Computed values

Formula	Symmetry	Method	Remark	Result	lab value
chalcopyrite CuInSe2	I-42d	HSE06	-	calculated minimum vertical gap between the valence and conduction bands 0.83 eV; calculated E_gap with SO coupling 0.75 eV; calculated density 5.61 g/cm³; signed distance to the hull of all other phases (positive above) -69 meV/atom	band gap 1.02 eV (chalcopyrite, approximate), band gap 1.02 eV (chalcopyrite, 300 K), density 5.75 g/cm³
Dy2O2S	P-3m1	HSE06	4f levels left out	calculated minimum vertical gap between the valence and conduction bands 4.36 eV; calculated E_gap with SO coupling 4.02 eV	-
wurtz-kesterite SnZnCu2S4	-	HSE06	-	calculated minimum vertical gap between the valence and conduction bands 1.37 eV; calculated E_gap with SO coupling 1.36 eV	-
ScBr3	P6_3/mmc, #194	HSE06	-	calculated minimum vertical gap between the valence and conduction bands 3.24 eV; calculated E_gap with SO coupling 3.22 eV	ScBr3 (R-3): optical gap 3.5 eV (p to d band edge, approximate, optical absorption)
Ca2SiO4	Imma, #74	HSE06	-	calculated minimum vertical gap between the valence and conduction bands 5.64 eV	-
rhombohedral Al4C3	-	HSE06	-	calculated minimum vertical gap between the valence and conduction bands 2.90 eV	-
CaCsP	P4/nmm, #129	HSE06	-	calculated minimum vertical gap between the valence and conduction bands 2.64 eV; calculated E_gap with SO coupling 2.38 eV	-
Cd2Ge2Sb3P	C2, #5	HSE06	-	calculated minimum vertical gap between the valence and conduction bands 0.44 eV; calculated E_gap with SO coupling 0.32 eV	-
Sr2La8Si5CO26	P1	HSE06	-	calculated minimum vertical gap between the valence and conduction bands 6.50 eV; calculated E_gap with SO coupling 6.50 eV	-
MgRb4Br6	R-3c, #167	HSE06	-	calculated minimum vertical gap between the valence and conduction bands 5.28 eV	-
β-BiKS2	-	HSE06	-	calculated minimum vertical gap between the valence and conduction bands 2.46 eV	BiKS2 (alloy, Fm-3m): band gap 1.23 eV (diffuse reflectance)
MgCu2SiTe2S2	C2, #5	HSE06	-	calculated minimum vertical gap between the valence and conduction bands 2.21 eV; calculated E_gap with SO coupling 2.11 eV	-
VNa3O3S	R3c, #161	HSE06	-	calculated minimum vertical gap between the valence and conduction bands 4.37 eV	-
Cd2OTe	I-42d, #122	HSE06	-	calculated minimum vertical gap between the valence and conduction bands 0.61 eV; calculated E_gap with SO coupling 0.39 eV	-
BiSb3S6	P21/m	HSE06	-	calculated minimum vertical gap between the valence and conduction bands 1.51 eV	-
ZrBaO3	I4/mcm, #140	HSE06	-	calculated minimum vertical gap between the valence and conduction bands 4.74 eV	ZrBaO3 (cubic perovskite, Pm-3m): smallest direct gap 4.89 eV (UV-visible transmittance)